DFT results

[r²SCAN+U] TiGd2O5 (No. 62): mean atomic volume = 14 Å3/atom
[HSE06] PbLa3O6 (R-3): mean atomic volume = 18 Å3/atom
[r2SCAN] MoZnO4 (No. 13): mean atomic volume = 11 Å3/atom; vs lab value: MoZnO4 (P-1): volume 14.27 Å³/atom (diffraction)
[HSE06] AsTeSe2 (No. 1): mean atomic volume = 44 Å3/atom
[HSE06] In5CuSe4S4 (No. 5): mean atomic volume = 27 Å3/atom
[PBEsol] Ba3V4O13 (C2/c): mean atomic volume = 17 Å3/atom; vs lab value: volume 16.68 Å³/atom (diffraction)
[r2SCAN] Ta2Ba4O9 (No. 165): mean atomic volume = 17 Å3/atom; vs lab value: Ta2Ba4O9 (P63/m): volume 17.83 Å³/atom (diffraction)
[r2SCAN] double perovskite ReYBa2O6: mean atomic volume = 15 Å3/atom; vs lab value: ReYBa2O6 (P21/c): volume 14.68 Å³/atom (diffraction)
[r2SCAN] ZrPt2Cu (P4/mmm): mean atomic volume = 16 Å3/atom
[r²SCAN+U] Cr8O21 (No. 1): mean atomic volume = 14 Å3/atom
[r2SCAN] AlMn8NbHf2 (No. 156): mean atomic volume = 15 Å3/atom
[r2SCAN] L12 Al3Ho: mean atomic volume = 19 Å3/atom; vs lab value: Al3Ho (R-3m): volume 18.98 Å³/atom (diffraction)
[r²SCAN+U] MgCu2O4 (No. 141), ISPIN = 1: mean atomic volume = 11 Å3/atom
[r²SCAN+U] PaFe3O8 (No. 65): mean atomic volume = 12 Å3/atom
[r2SCAN] Sc4Co3Al16 (P4/mmm): mean atomic volume = 16 Å3/atom
[r2SCAN] Na4SiO4 (No. 2): mean atomic volume = 13 Å3/atom; vs lab value: volume 12.71 Å³/atom (diffraction)
[r2SCAN] In4ScLi3 (No. 166): mean atomic volume = 20 Å3/atom
[r2SCAN] full-Heusler AlFeCo2: mean atomic volume = 11 Å3/atom
[r2SCAN] spinel ZnIn2O4 (Fd-3m): mean atomic volume = 13 Å3/atom
[r2SCAN] ZrGa2O5 (No. 62): mean atomic volume = 11 Å3/atom
[r2SCAN] Ru2CaC2 (No. 70): mean atomic volume = 13 Å3/atom
[r2SCAN] Ga3Pd2La (No. 191): mean atomic volume = 18 Å3/atom; vs lab value: volume 18.29 Å³/atom (diffraction)
[r2SCAN] CdSc2N (No. 59): mean atomic volume = 17 Å3/atom
[r²SCAN+U] NiMgRbF6 (No. 74): mean atomic volume = 14 Å3/atom
[HSE06] Cd2MgTe3 (No. 44): mean atomic volume = 35 Å3/atom
[r²SCAN+rVV10] ZnHg2S3 (No. 44): mean atomic volume = 23 Å3/atom
[r²SCAN+rVV10] PbCs2O2 (No. 2): mean atomic volume = 28 Å3/atom
[r²SCAN+rVV10] TiCu3Te4 (No. 215): mean atomic volume = 25 Å3/atom
[r²SCANh] Zn5SeS4 (No. 119): mean atomic volume = 20 Å3/atom
[r2SCAN] CuAsTe (No. 62): mean atomic volume = 25 Å3/atom
[r2SCAN] ZnPd3Hf2 (No. 99): mean atomic volume = 17 Å3/atom
[r²SCAN+rVV10] Cs4Sb2O5 (Cm): mean atomic volume = 26 Å3/atom